Computed values

* Pb2HfNbO6 in Fm-3m: HSE06 calculated Eg 0.00 eV
* Hf3N4Nb(11-20) in R-3m, rhombohedral, t_film = 6.3 Å: optPBE-vdW calculated Eg 0.00 eV
* MoCo5 in P-62m, (10-10) surface, 11.3 Å film: HSE06 calculated Eg 0.00 eV
* Na2PtSe2 in Cmc21, orthorhombic: r2SCAN+rVV10 calculated Eg 1.13 eV
* AgGa2InS4 in I4/m, tetragonal: PBEsol calculated Eg 0.00 eV
* Mg4AgIn5 in P4/mmm, (110) surface, 9.1 Å film: r2SCAN calculated Eg 0.00 eV
* rutile O2Sn: PBEsol calculated Eg 0.88 eV; vs measured: band gap = 3.8 eV (rutile, powder, UV-vis-NIR diffuse reflectance)
* PtCu2Al in C2/m: SG4 calculated Eg 0.00 eV
* FeSbSe in P21/c, monoclinic: HISS calculated Eg 1.17 eV
* MoS4Ti in Cm, monoclinic, ultrathin sheet, 1 layer thick: HSE06+D3(BJ) calculated Eg 0.49 eV
* TaVMo2O11 in R3m: HSE03 calculated Eg 2.34 eV
* Mo2NbV6, film with its surfaces parallel to the (001) planes, approximately 9 Å thick, indexed in the unit cell of the ordered structure: HSE06 calculated Eg 0.00 eV
* LiC2HO2 in P-1, triclinic: HSE06 calculated Eg 4.59 eV
* PSSb in P1, triclinic: N12-SX calculated Eg 1.82 eV
* CsF6MgMnRb in Pmmm, orthorhombic: mBEEF calculated Eg 3.81 eV
* Fe2Pd8Sb(100) in C2/m, monoclinic, t_film = 13.3 Å: HSE03 calculated Eg 0.00 eV
* K4NiPdTe4 in C2/m, monoclinic: HSE06 calculated Eg 0.92 eV
* wurtzite CdTe in P63mc: HSEsol calculated Eg 1.55 eV; vs measured: CdTe (P63mc): band gap = 1.47 eV (film, UV-Vis absorption)
* GeSi3(100) in Pmmn, orthorhombic, d_slab = 11.7 Å, hydrogen termination: HSE06 calculated Eg 1.56 eV
* MgO3Zn2 in C2221, orthorhombic: PBEsol calculated Eg 1.46 eV; vs measured: MgO3Zn2 (alloy, P63mc): band gap = 3.99 eV (film, optical transmission)
* Al2OSc6(111) in Fm-3m, cubic, t_film = 15.2 Å: HSE06 calculated Eg 0.00 eV
* HfPdSi2(010) in Pmc21, orthorhombic, t_film = 7.0 Å: LDA calculated Eg 0.00 eV
* CdCu2S4Si(100) in I-42m, tetragonal, t_film = 10.8 Å: HISS calculated Eg 2.43 eV; vs measured: bulk CdCu2S4Si (wurtz-stannite, Pmn21): band gap = 2.45 eV (300 K, indirect)
* Al5NbTi2(100) in I4/mmm, tetragonal, t_film = 7.8 Å: HSE06 calculated Eg 0.00 eV